{"compound": "La8Zn", "space_group": "I4/mmm", "system": "(110) surface, 7.5 Å film", "method": "HSEsol", "calculated bandgap [eV]": 0.00}
{"compound": "orthorhombic Ca1 O2 Pb3 Po2", "space_group": "#74", "method": "HSE06", "calculated bandgap [eV]": 1.44}
{"compound": "rhombohedral Al1 O1 Zr6", "space_group": "#148", "system": "(11-20) face, d_slab = 8.4 Å", "method": "PBEsol", "calculated bandgap [eV]": 0.00}
{"compound": "triclinic S5 Sc5 Se1", "space_group": "#2", "system": "(0 1 0) face, d_slab = 16.4 Å", "method": "HSE12s", "calculated bandgap [eV]": 0.00}
{"compound": "orthorhombic Br5 Fr4 Rb1", "space_group": "#71", "system": "(1 0 0) face, d_slab = 5.1 Å", "method": "HSE06", "calculated bandgap [eV]": 4.82}
{"compound": "rhombohedral zinc selenide (ZnSe)", "space_group": "#166", "experiment": "ZnSe (F-43m): band gap = 2.82 eV", "method": "sX-LDA", "calculated bandgap [eV]": 2.23}
{"compound": "monoclinic Ag2 Au3 Cu1 In2", "space_group": "#8", "system": "(0 1 0) face, d_slab = 4.5 Å", "method": "HSE06", "calculated bandgap [eV]": 0.00}
{"compound": "rhombohedral Ir3 V1 Y2", "space_group": "#166", "method": "HSE06", "calculated bandgap [eV]": 0.00}
{"compound": "tetragonal Fe2 Ta1 Ti5", "space_group": "#115", "method": "PBEsol", "calculated bandgap [eV]": 0.00}
{"compound": "rhombohedral La1 Se1 Te1 Tl1", "space_group": "#160", "system": "(11-20) face, d_slab = 6.7 Å", "method": "MVS", "calculated bandgap [eV]": 1.35}
{"compound": "orthorhombic Lu1 S3 Y1", "space_group": "#63", "system": "(1 1 0) face, d_slab = 14.3 Å", "method": "HSE06", "calculated bandgap [eV]": 1.66}
{"compound": "monoclinic ordered Cd0.4Hg0.4Zn0.2Se", "space_group": "#8", "method": "r2SCAN", "calculated bandgap [eV]": 0.35}
{"compound": "tetragonal ordered Hf0.5Zr0.5NbSn", "space_group": "#107", "system": "(1 0 0) face, d_slab = 8.0 Å", "method": "r2SCAN+SOC", "calculated bandgap [eV]": 0.00}
{"compound": "Sc3Cu3SiGe2", "space_group": "P-62m", "system": "(10-10) surface, 11.1 Å film", "method": "PBEsol", "calculated bandgap [eV]": 0.00}
{"compound": "rhombohedral barium bismuthate", "system": "(11-20) face, d_slab = 12.4 Å", "method": "r2SCAN+rVV10", "calculated bandgap [eV]": 0.75}
{"compound": "monoclinic Ca1 Rb2 Se4 Zn2", "space_group": "#12", "system": "(0 1 0) face, d_slab = 6.2 Å", "method": "LDA", "calculated bandgap [eV]": 0.45}